DFT results

When tetragonal Sr3Cu2Sc2O5S2 in I4/mmm is calculated with HSE06+D3, the calculated E_g is 3.4 eV. As measured, Sr3Cu2Sc2O5S2 (I4/mmm) has an optical gap of 3.1 eV (polycrystal, direct, bulk sample).

When EuTiO3 in Pm-3m (on the r2SCAN structure) is calculated with HSE06, the calculated E_g is 0.6 eV.

We ran optB86b-vdW on Ag2CrO4 in Pnma and found that its unit-cell parameter a is 9.981 Å, its b is 6.931 Å and its c-axis length is 5.547 Å. As measured, it has a = 10.065, b = 7.013, c = 5.538 Å (powder X-ray diffraction, on the paper's own axes).

We ran PBEsol on zircon-type ytterbium orthovanadate and found that its calculated E_g is 0.0 eV. In experiments on YbVO4 (I41/amd), the band gap is 3.79 eV (optical absorption).